First-principles data

InGaO3 (R-3), (0001) slab, film 9.4 angstroms in thickness | HSE06@PBE | ionization potential (IP) 7.66 eV
3R-MoS2 (R3m), sheet, 3 layers | LDA (remark: doubtful) | ionization potential (IP) 5.41 eV; vs experiment: MoS2 (2H monolayer, P63/mmc): ionisation energy = 6.02 eV (monolayer, UPS)
B3AlN4 (P3m1), (11-20) slab, film 6.7 angstroms in thickness | PBEsol | ionization potential (IP) 5.41 eV
SnGeSe4 (P2/m), sheet, 2 layers | PBE+D3(BJ) | ionization potential (IP) 5.91 eV
wurtzite zinc monosulfide (P6_3mc), (11-20) slab, film 7.6 angstroms in thickness | PBE+D3 | ionization potential (IP) 6.24 eV; vs experiment: ZnS (phase not stated): ionisation energy = 7.6 eV
Ga2PAs, (100) film, about 8 Å thick ({11-20} on the underlying hexagonal axes), with Sb for the outermost As | PBE | ionization potential (IP) 5.15 eV
HgTe (F-43m), (110) surface, 11.7 Å film | PBEsol | ionization potential (IP) 4.95 eV; vs experiment: HgTe (F-43m): ionisation energy = 5.5 eV (photoelectric threshold)
Pb3Se2Te (C2/c), (010) surface, 13.2 Å film | r²SCAN | ionization potential (IP) 4.87 eV
HfZrO4 (hafnium zirconate) (Pc), (010) slab, film 5.2 angstroms in thickness | PBE (remark: doubtful: the cells may differ in a second way, such as a distortion that only some of them made, so their differences needn't come from the stated change) | ionization potential (IP) 7.46 eV
AlBN2 (Cm), (010) slab, film 5.4 angstroms in thickness | HSE06@PBE | ionization potential (IP) 5.93 eV
AlCl3 (aluminium trichloride) (C2/m), two-dimensional structure, 2 monolayers | PBE+D3(BJ) | ionization potential (IP) 7.83 eV
periclase (magnesium monoxide), (001) slab, film 12.6 angstroms in thickness | PBEsol | ionization potential (IP) 5.27 eV; vs experiment: MgO (Fm-3m): ionisation energy = 9.1 eV (UPS)
NaBiTe2 (R-3m), (11-20) slab, film 9.0 angstroms in thickness | AM05 | ionization potential (IP) 4.86 eV
In4TeSeS2 (Cm), two-dimensional structure, 3 monolayers | PBE+D3(BJ) (remark: doubtful) | ionization potential (IP) 5.18 eV
wurtzite InN (P63mc), (11-20) surface, 3.6 Å film | PBEsol | ionization potential (IP) 5.55 eV
In2GaSe3 (Cm), two-dimensional structure, 2 monolayers | PBE+D3(BJ) | ionization potential (IP) 5.57 eV
B4P3N, two-dimensional structure | PBE | ionization potential (IP) 5.26 eV
low quartz (silicon(IV) oxide), (0001) slab, film 7.3 angstroms in thickness | PBEsol | ionization potential (IP) 8.49 eV; vs experiment: SiO2 (amorphous): ionisation energy = 9.4 eV
2H-aluminum monophosphide, (10-10) slab, film 13.4 angstroms in thickness | PBE+D3 | ionization potential (IP) 5.69 eV
ilmenite cadmium metastannate (R-3), (11-20) slab, film 8.2 angstroms in thickness | PBEsol | ionization potential (IP) 6.90 eV
In2GaAs3, thin (11-20)-oriented layer, ~11 Å thick ({110} of the parent cubic lattice), outermost As replaced by P | PBE | ionization potential (IP) 4.99 eV
TiRuTe (F-43m), (110) slab, film 4.3 angstroms in thickness | r²SCAN | ionization potential (IP) 4.07 eV
InGa2P2As (Imm2), (100) slab, film 6.1 angstroms in thickness | PBE | ionization potential (IP) 5.15 eV
Cs2SnI6 (Fm-3m), (111) surface, 13.3 Å film | r²SCAN | ionization potential (IP) 5.92 eV; vs experiment: Cs2SnI6 (Fm-3m): ionisation energy = 5.94 eV (powder, 300 K, UPS)
Al2GaNP2 (P3m1), (11-20) slab, film 3.6 angstroms in thickness | MS2 | ionization potential (IP) 5.83 eV
tetragonal zirconium(IV) oxide, (100) slab, film 9.0 angstroms in thickness | rSCAN | ionization potential (IP) 5.39 eV
Al4AsSb3 (Cm), (010) slab, film 8.6 angstroms in thickness | LDA | ionization potential (IP) 5.13 eV
α-gallium mononitride, (10-10) slab, film 11.2 angstroms in thickness | PBE | ionization potential (IP) 5.68 eV; vs experiment: GaN (P63mc): ionisation energy = 7.5 eV (p-type; sum of electron affinity and band gap)
SnCO4 (I-4), (100) slab, film 4.8 angstroms in thickness | PBE | ionization potential (IP) 7.73 eV
In6Te5S, two-dimensional structure | PBEsol (remark: doubtful) | ionization potential (IP) 5.27 eV
Cd2SnO4 (dicadmium stannate) (Pbam), (010) slab, film 14.9 angstroms in thickness | HSE06@PBE | ionization potential (IP) 7.12 eV
rutile (titanium(IV) oxide), (101) slab, film 5.0 angstroms in thickness | PBEsol | ionization potential (IP) 6.98 eV; vs experiment: TiO2 (P42/mnm): ionisation energy = 8.2 eV ((110) face)